Calculated properties

| crystal | symmetry | case | experimental value | method | remark | result |
|---|---|---|---|---|---|---|
| TaCo2Al3 | P4/mmm | - | - | MS0 | - | mean density of states in a window of roughly ±0.2 eV centred on EF 0.451 states/eV per atom |
| CdO | R3m | - | CdO (monteponite (halite type), Fm-3m): refractive index 2.49 (at 589 nm) | hybrid DFT (HSE06) | - | refractive index at 193 nm 1.830; optical constant k at λ = 193 nm 0.611 |
| AlN | F-43m | +4.5% shear strain between [110] and [001] | - | DFT (LDA) | doubtful | effective mass of electrons 0.37 m_e |
| GeInSbTe4 | Cm | - | - | rev-vdW-DF2 | - | calculated band gap 0.00 eV |
| CaInI₃ | R3m | - | - | AM05 | doubtful | direction-averaged hole mass mh (harmonic mean) 2.754 m_e |
| LaCoZn₃ | Pm-3m | - | - | DFT (LDA) | - | mean density of states in a window of roughly ±0.2 eV centred on EF 0.784 states/eV per atom; largest single-site spin moment (m_max) 0.000 Bohr magnetons |
| HfCrIr₆ | P4/mmm | - | - | DFT (PBEsol) | - | mass density 20.09 g/cm3; avg. NN distance rNN 2.662 Å; unit-cell parameter a 5.471 Å; cell parameter along the c axis 3.822 Å; average distance from the Hf site to its 12 nearest neighbors 2.765 Å |
| ZnInF₆ | R-3 | uniaxial [0001] strain of -1.2% | - | DFT (PBEsol) | - | mean density of states in a window of roughly ±0.2 eV centred on EF 1.035 states/eV per atom; energy relative to the unstrained structure 0.017 meV/atom; σ_uniaxial (tensile > 0) -0.436 GPa |
| IrTl₂BiO₈ | Cmmm | - | - | DFT (r2SCAN) | - | V/N 13.7 Å^3/atom |
| Hf₂ReS₃Se₃ | Cm | under biaxial strain of +1% in the (001) plane, other dimensions fixed | - | r2SCAN+D3(BJ) | - | avg. NN distance rNN 2.517 Å; min. S–1NN distance 2.430 Å; largest S–ligand distance in the first coordination shell 2.606 Å |
| AmO₂ | I4₁/amd | - | AmO2 (Fm-3m): formation enthalpy -932.3 kJ/mol (298 K, solution calorimetry) | DFT (PBEsol) | - | heat of formation -3.00 eV per atom |
| CHCl₃ | P6₃ | at a pressure of 3 GPa | - | HSE06+BSE | - | ground-state direct-exciton binding energy 2.337 eV; optical gap (lowest bright exciton) 4.858 eV; RI at 589 nm (incl. excitons) 1.827 |
| Mn2FeSi | F-43m | - | - | PBEsol+DMFT | - | largest paramagnetic-state d-shell local moment at long times 2.337 Bohr magnetons; max. d-shell μ_inst 2.771 Bohr magnetons |
| CaLa₃Te₄ | Cmmm | - | - | DFT (r2SCAN) | - | mass density 5.947 g/cm3; avg. NN distance rNN 3.207 Å; unit-cell parameter a 9.173 Å; unit-cell edge length b 12.93 Å; cell parameter along the c axis 4.555 Å; average distance from the Ca site to its 6 nearest neighbors 3.184 Å |
| zeta′-Au₅Sn | - | - | - | TPSS | - | mean density of states in a window of roughly ±0.2 eV centred on EF 0.278 states/eV per atom |
| As₄SO₇ | P-1 | - | - | MACE-MPA-0+D3(BJ) (machine-learned potential) | - | heat of formation -1.15 eV per atom |
| Lu₂Bi₄O₉ | C2/m | - | - | DFT (r2SCAN) | - | average distance from the Lu site to its 8 nearest neighbors 2.377 Å |
| Mo7Co | R-3m | - | - | SevenNet-0 (machine-learned potential) | not the ground state | heat of formation 0.03 eV per atom |
| La3Cu3Sb4 | I-43d | - | - | vdW-DF2 | - | 50th-percentile optical transition energy 1.938 eV |
| MgCd₃Ga₅ | Fmm2 | applied [100]–[001] shear of +1.2% | - | DFT (r2SCAN) | - | avg. NN distance rNN 2.933 Å; min. Mg–1NN distance 2.952 Å; largest Mg–ligand distance in the first coordination shell 3.064 Å |
| Ba₂TiTaO₆ | Fm-3m | at a pressure of 4.5 GPa | - | hybrid DFT (HSE06) | - | calculated band gap 0.00 eV |
| Ga3Al3As2Sb4 | P3m1 | -1.6% biaxial strain in the (10-10) plane | - | DFT (r2SCAN) | - | V/N 26.6 Å^3/atom |
| Fe₃Sn | P6₃/mmc | - | ordered moment 2.27 μB (single crystal, for Fe, 2 K, SQUID saturation magnetisation per Fe) | DFT (PBEsol) | - | mean density of states in a window of roughly ±0.2 eV centred on EF 0.660 states/eV per atom; electron spin polarization in an energy window around EF -7.64 %; largest single-site spin moment (m_max) 2.239 Bohr magnetons |
| ordered Mg₀.₂₅Cd₀.₇₅S₀.₂₅Se₀.₇₅ | P3m1 | (0001) biaxial strain, ε = -4.5% | - | DFT (PBEsol) | - | direction-averaged hole mass mh (harmonic mean) 0.266 m_e; energy relative to the unstrained structure 30.64 meV/atom; half-trace of the in-plane stress tensor (compression negative) -4.083 GPa |